Calculated properties

GGA-PBEsol run on Sc₃NiAu₂ intermetallic (#123) finished: mean atomic volume = 17.7 Å³ per atom
GGA-PBEsol run on MgZn4SSe4 (R3m), at 3 GPa finished: mean atomic volume = 21.4 Å³ per atom
r²SCAN run on Ir₅Pt₃ intermetallic (#123), at 5 gigapascals finished: mean atomic volume = 14.4 Å³ per atom
rev-vdW-DF2 run on 1T-PdSe2 (P-3m1), at 10 GPa finished: mean atomic volume = 18.3 Å³ per atom; vs experiment: PdSe2 (Pbca) at ambient pressure: volume 21.20 Å³/atom (diffraction)
LDA run on antiperovskite Sc₃InN (#221) finished: mean atomic volume = 16.7 Å³ per atom; vs experiment: volume 17.60 Å³/atom (diffraction)
HISS run on CsRbGeBr₄ (#107) finished: mean atomic volume = 38.1 Å³ per atom
PET-MAD-S 1.6 (machine-learned potential) run on In₃AlPN₃ (#156) finished: mean atomic volume = 16.6 Å³ per atom
PET-MAD-S 1.6 (machine-learned potential) run on AuCa intermetallic (#63) finished: mean atomic volume = 28.1 Å³ per atom